According to r²SCAN, cubic Y₁₂Co₆Al (Im3̄) has a maximum local moment m_max of 1.04 μB, a saturation magnetisation μ_0M_s of 0.03 T, a spin polarization ratio at the Fermi energy (absolute value) of 39 % and an energy of the lowest non-ferromagnetic order relative to the ferromagnetic state of 15 meV per magnetic atom.
According to r2SCAN+U, wolframite-type NiMoO4 (P2/c) has a maximum local moment m_max of 1.69 μB, a saturation magnetisation μ_0M_s of 0.00 T and an energy of the lowest non-ferromagnetic order relative to the ferromagnetic state of -10 meV per magnetic atom. Measurements on NiMoO4 (C2/m) find an ordered moment of 1.45 μB (for Ni, 1.5 K, neutron powder diffraction).
At the r2SCAN+U level, ScV2O4 (I41/amd) shows a maximum local moment m_max of 1.85 μB, a saturation magnetisation μ_0M_s of 0.00 T, a spin polarization ratio at the Fermi energy (absolute value) of 0.00 % and an energy of the lowest non-ferromagnetic order relative to the ferromagnetic state of -87 meV per magnetic atom.
At the r²SCAN level, rhombohedral Fe₄Co₈GaSi₃ (R3̄m) shows a maximum local moment m_max of 3.06 μB, a saturation magnetisation μ_0M_s of 1.51 T, a spin polarization ratio at the Fermi energy (absolute value) of 100 % and an energy of the lowest non-ferromagnetic order relative to the ferromagnetic state of 90 meV per magnetic atom.